DFT results

Q: What does HSE06 give for TiZrMg₂O₆ (space group R3, no. 146) (+1.2% biaxial strain in the (11-20) plane)?
A: The calculated smallest direct gap is 5.217 eV.

Task: estimate the HSE06 result for CaBi2TiO6 (space group R3).
Answer: calculated band gap 4.08 eV

Task: estimate the HSE06+D3 result for YSeCl (space group Pmmn, no. 59) (remark: doubtful).
Answer: hole mass (harmonic mean over directions) 0.684 m_e

Task: estimate the HSE06 result for Pb₃STeSe (space group C2/m, no. 12) (+2.4% biaxial strain in the (100) plane, other dimensions held) (remark: doubtful).
Answer: hole mass (harmonic mean over directions) 0.183 m_e

Task: estimate the PET-MAD-S 1.6 (machine-learned potential) result for Nb₂W₂C₃ (space group C2/m, no. 12) (remark: without LO-TO splitting).
Answer: highest zone-center phonon frequency 691 cm⁻¹

Q: What does LDA give for Cu₅NiPt₄ (space group C2/m, no. 12) (remark: doubtful: it includes the strain energy of another functional's geometry)?
A: The formation energy is -0.07 eV per atom.

Q: What does PBEsol give for zinc aluminate spinel (space group Fd3̄m, no. 227) (+1% uniaxial strain along [110], other dimensions held)?
A: The energy relative to the unstrained cell is 0.914 meV/atom and the uniaxial stress, positive in tension is 3.550 GPa.

Q: What does r2SCAN give for W₂Ta₃ (space group C2/m, no. 12)?
A: The volume is 17.0 Å³ per atom.

Task: estimate the MACE-MPA-0+D3(BJ) (machine-learned potential) result for Bi₆S₂Te₇ (space group C2/m, no. 12) (remark: without LO-TO splitting).
Answer: highest zone-center phonon frequency 214 cm⁻¹

Task: estimate the r2SCAN result for Ga₃MnSr (space group Pm3̄m, no. 221).
Answer: shear modulus (Hill average) 37.53 GPa, Young's modulus (Hill average) 92.54 GPa, largest spin moment on one atom 2.426 μB, Poisson's ratio (Hill average) 0.233, longitudinal speed of sound in a polycrystal 4.419 km/s and transverse speed of sound in a polycrystal 2.607 km/s

Task: estimate the SevenNet-l3i5 (machine-learned potential) result for V2PdSi2 (space group P4/mbm).
Answer: bulk modulus 185 GPa

Q: What does HSE06 give for Sr3PbH2 (space group Cmcm)?
A: The lowest optical phonon at the zone centre (negative if imaginary) is 32.73 cm⁻¹.

Task: estimate the r2SCAN result for Al₂Fe₇ (space group P3̄m1, no. 164) (at 5 GPa).
Answer: density of states within about 0.2 eV of the Fermi level 0.511 states/eV per atom, spin polarisation near the Fermi level -27.42 % and largest spin moment on one atom 2.507 μB

Q: What does WC give for GaZnAg₂Pd₄ (space group P4/mmm, no. 123)?
A: The density of states within about 0.2 eV of the Fermi level is 0.282 states/eV per atom.

Q: What does AM05 give for eta-manganese(II) nitride (spins ferromagnetic) (remark: doubtful: the result may owe much to the strain of another method's geometry)?
A: The net magnetic moment is 1.76 μB per atom.

Q: What does MACE-MPA-0 (machine-learned potential) give for GaZnCu₂Te₄ (space group Ama2, no. 40)?
A: The shear modulus (Hill average) is 17.88 GPa, the Young's modulus (Hill average) is 47.38 GPa, the highest zone-centre vibration of the computed cell is 194.8 cm⁻¹, the energy relative to the I-42m order is 13.84 meV/atom, the Poisson's ratio (Hill average) is 0.325 and the longitudinal speed of sound in a polycrystal is 3.485 km/s.

Task: estimate the HSE06 result for AlScBr₆ (space group Fm3̄m, no. 225) (remark: doubtful).
Answer: hole mass (harmonic mean over directions) 0.975 m_e

Q: What does r2SCAN give for AlRuNbMg (space group F4̄3m, no. 216)?
A: The volume is 15.5 Å³ per atom.

Task: estimate the MGGAC result for Ca₄N₂BrI (space group R3̄m, no. 166).
Answer: mean electron effective mass 0.57 electron masses

Q: What does r2SCAN give for Ga₂CuAuLa (space group P4/nmm, no. 129) (+1% biaxial strain in the (001) plane)?
A: The lattice constant a is 4.399 Å, the lattice constant c is 10.14 Å, the density is 9.122 g/cm³, the mean distance to the nearest neighbour is 2.653 Å, the shortest distance from Cu to its first shell of neighbours is 2.405 Å and the longest distance from Cu to its first shell of neighbours is 2.503 Å.

Task: estimate the G0W0+BSE result for ordered Ge₁.₅Si₁.₅N₄ (space group R3, no. 146) (+3% uniaxial strain along [0001], other dimensions held).
Answer: refractive index at 589 nm with excitons 2.205

Task: estimate the LDA result for Hf₂SC MAX phase (remark: doubtful: it includes the strain energy of another functional's geometry).
Answer: formation energy -1.58 eV per atom

Task: estimate the HSE06 result for trigonal lithium niobate.
Answer: volume 10.5 Å³ per atom
In experiments on it, the volume is 10.55 Å³/atom (diffraction).

Q: What does r2SCAN give for CuV₂ (space group Fmmm, no. 69) (+1.6% biaxial strain in the (001) plane)?
A: The longest distance from V to its first shell of neighbours is 3.221 Å and the strain normal to the (001) plane is -1.562 %.

Q: What does HSE06 give for Cd₂Pb₄TeSSe₄ (space group C2, no. 5) (+0.8% biaxial strain in the (100) plane)?
A: The longest distance from Se to its first shell of neighbours is 3.212 Å.

Q: What does r2SCAN+SOC give for ZrCaN₂ (space group R3̄m, no. 166) (P2/m order with 50% unlike pairs)?
A: The energy relative to the R-3m order is 0.000 meV/atom.

Task: estimate the vdW-DF-C09 result for Ni₈MoV (space group P4/m, no. 83).
Answer: density of states within about 0.2 eV of the Fermi level 1.184 states/eV per atom

Task: estimate the r2SCAN+D3(BJ) result for TiSe3 (space group Cmcm) (-2.4% biaxial strain in the (010) plane).
Answer: density of states within about 0.2 eV of the Fermi level 0.159 states/eV per atom, energy relative to the unstrained cell 11.46 meV/atom and mean in-plane stress, positive in tension -3.217 GPa

Task: estimate the r2SCAN result for BiKSTe (space group Cm, no. 8).
Answer: energy relative to the R3m order with 33% unlike pairs 77.89 meV/atom

Task: estimate the PBEsol result for SnCdCu₂SeTe₃ (space group Aem2, no. 39).
Answer: energy relative to the Cm order 1.640 meV/atom

Q: What does rev-vdW-DF2+SOC give for SnTi₂PbO₆ (space group Fm3̄m, no. 225) (at 8 GPa)?
A: The calculated band gap is 1.18 eV.

Task: estimate the r2SCAN result for InGa4P4Sb (space group R3m).
Answer: density 4.628 g/cm³, mean distance to the nearest neighbour 2.392 Å, lattice constant a 4.014 Å, lattice constant c 49.31 Å and mean distance from the Ga site to its 4 nearest neighbours 2.434 Å